When Cd3ZnO4 (alloy, Fm-3m) is measured, the optical gap is 2.8 eV. Calculations on Cd3ZnO4 in Pmn21 with HSE06 yield a calculated least direct gap of 1.30 eV and a calculated band gap with spin-orbit coupling of 1.29 eV. Calculations on PbCu2O2 in C2/c (temperature: 900, bands: hse06, carriers: holes, doping: 19) with AMSET without the carriers' screening of phonons (r2SCAN's bands fitted to HSE06's, with spin-orbit coupling) yield a mobility of holes at 900 K by AMSET of 1 cm²/(V s), a mobility of holes at 900 K by AMSET along the second-best axis of 1 cm²/(V s), a share of polar phonons in the pure crystal's scattering of holes at 900 K of 94 %, a rate at which polar phonons scatter holes in the pure crystal at 900 K of 801.5 per ps, a mobility with 10¹⁹ holes per cm³ at 900 K by AMSET of 1 cm²/(V s) and a conductivity with 10¹⁹ holes per cm³ at 900 K by AMSET of 1 S/cm. With r²SCAN, we obtain for the (201) facet of Mn6CoOs in Cmmm a surface energy of 2.29 J/m². Calculations on ZrMnIr in Imma with r2SCAN, with independent particles yield a film's extinction coefficient k at 193 nm of 2.26, a film's refractive index n at 193 nm of 1.24 and a thickness for an optical density of 3 at 193 nm of 49 nm. Calculations on the (01-18) facet of LaMg2Ni9 in R-3m with r²SCAN yield a surface energy of 1.79 J/m². In the lab, Ca5Al6O14 (Cmc21) shows a density of 3067 kg/m³ (X-ray density). Calculations on Ca5Al6O14 in Cmc2_1 with HSE06 yield a calculated least direct gap of 6.01 eV, a density of 3.05 g/cm³ and an energy above competing phases of 2 meV/atom. With HSE06, we obtain for Ba3Ge2B6O16 in P-1 a calculated band gap of 6.30 eV. With HSE06, we obtain for Sr3PuN4 in Fmm2 a calculated least direct gap of 1.48 eV. With r²SCAN, we obtain for Sr4CaSi3 in I4/mcm a bulk modulus of 36 GPa. With HSE06, we obtain for CdGaSbS in R3m a lattice thermal conductivity in its best direction at 300 K by the Boltzmann equation in HSE06 of 11.95 W/(m K). With G0W0@r2SCAN, we obtain for Zr4Co2N in Fd-3m a lifetime of electrons at 2 eV by G0W0 of 4.6 fs, an inelastic mean free path of electrons at 2 eV by G0W0 of 1.2 nm, an inelastic mean free path of electrons at 5 eV by G0W0 of 0.4 nm, a lifetime of holes at 2 eV by G0W0 of 3.7 fs and an inelastic mean free path of holes at 2 eV by G0W0 of 0.2 nm. Calculations on Fe3Pd4 in C2/m with r²SCAN yield a largest atomic moment of 3.29 μB, a magnetisation of 1.26 T, a size of the spin polarisation at Fermi level of 55 % and a lead of parallel spins over the best other order of 20 meV per magnetic atom. With r²SCAN, we obtain for YCr(BO3)2 in R-3 (remark: without scattering by spins) a lattice thermal conductivity along a at 300 K by the Boltzmann equation in r2SCAN of 13.15 W/(m K), a lattice thermal conductivity along b at 300 K by the Boltzmann equation in r2SCAN of 13.15 W/(m K), a lattice thermal conductivity along c at 300 K by the Boltzmann equation in r2SCAN of 10.79 W/(m K), a mean lattice thermal conductivity with one isotope of each element at 300 K by the Boltzmann equation in r2SCAN of 12.47 W/(m K) and a lattice thermal conductivity in its best direction at 300 K by the Boltzmann equation in r2SCAN of 13.15 W/(m K). Calculations on CrCoGe in P6_3/mmc (pair: Co Cr) with a learned potential yield a cost of the cheapest exchange of two atoms by a learned potential, in cells that it relaxed and DFT didn't of 0.53 eV and a height of the lowest other order in the smallest cells, or in any if it lies clearly below the crystal, by a learned potential, in cells that it relaxed and DFT didn't of 61 meV per atom. Experiment gives CdIn2S4 (Fd-3m) a volume of 22.48 Å³/atom (diffraction). Calculations on CdIn2S4 in Fd-3m with r2SCAN+rVV10 yield a volume of 22.9 Å³ per atom. Calculations on Hf3Ir in I-42m with r²SCAN yield a volume of 20.1 Å³ per atom. With r²SCAN, we obtain for the (110) surface of Mg3Ag2 in I4/mmm a work function of 4.09 eV. With r²SCAN, we obtain for GdCu4In in F-43m an energy of formation of -0.28 eV per atom. Experimentally, ZrNiSn (F-43m) has a thermal conductivity of 17.2 W/(m K) (half-Heusler, 298 K, annealed one week) and a thermal conductivity of 8.8 W/(m K) (half-Heusler, 298 K). Calculations on ZrNiSn half-Heusler with r2SCAN+rVV10 yield a lattice thermal conductivity along a at 300 K by the Boltzmann equation in r2SCAN of 18.44 W/(m K), a lattice thermal conductivity along b at 300 K by the Boltzmann equation in r2SCAN of 18.44 W/(m K), a lattice thermal conductivity along c at 300 K by the Boltzmann equation in r2SCAN of 18.44 W/(m K), a free path beyond which half of the heat is carried at 300 K by the Boltzmann equation in r2SCAN of 48.4 nm, a mean lattice thermal conductivity with one isotope of each element at 300 K by the Boltzmann equation in r2SCAN of 20.54 W/(m K) and a share of the heat-carrying phonons' scattering that is by four-phonon collisions in r2SCAN with dispersion forces at 300 K of 3.88 %. With r²SCAN, we obtain for the (20-21) facet of λ-MoFe2 a surface energy of 2.74 J/m². Experimentally, V (bcc, Im-3m) has a mean surface energy of 2.5 J/m². Calculations on the (11-23) facet of hexagonal close-packed V with r²SCAN (remark: perhaps lowered by a distortion) yield a surface energy of 1.69 J/m². With linear response in r2SCAN, we obtain for Zr3Co3Ga in Cmcm an electron-phonon coupling λ of 0.48. Calculations on Na2MgGeTe4 in I-42m with r2SCAN+rVV10 yield a density of 4.63 g/cm³, an energy above competing phases of 33 meV/atom and a cohesive energy of 2.99 eV/atom. With r²SCAN, we obtain for delta-FeAl3Si2 in Pbcn a volume of 14.2 Å³ per atom. Calculations on the (021) facet of PtTh3Te2 in C2/m with r2SCAN+rVV10 yield a surface energy of 1.17 J/m². Measurements on MnAs (Pnma) find a volume of 16.73 Å³/atom (diffraction). Calculations on α-MnAs in P63/mmc with r²SCAN yield a volume of 17.4 Å³ per atom. Calculations on ordered ScTe0.5S0.5 in R3m with r²SCAN (remark: only rough, in a semimetal) yield a ratio of the second-greatest to the greatest of the three principal plasma energies of 1. With r²SCAN, we obtain for the (10-1) facet of CrSb2S4Br in C2/m a surface energy of 0.13 J/m². Calculations on KCo2As2 in I4/mmm with r2SCAN+rVV10 yield a shear modulus of 38 GPa and a Young's modulus of 94 GPa. Calculations on the (210) facet of Ag3SbO4 in P4_122 with r²SCAN yield a surface energy of 0.78 J/m². Calculations on W3O8 in Pbam with r2SCAN+U yield a density of 8.07 g/cm³, an energy above competing phases of 25 meV/atom and a states at Fermi level of 0.07 per eV per atom. Measurements on Si3N4 (phase not stated) find a mean surface energy of 1.8 J/m² (powder, clean, not oxidised). With r²SCAN, we obtain for the (10-10) facet of α-Si3N4 (remark: may be polar) a surface energy of 2.86 J/m².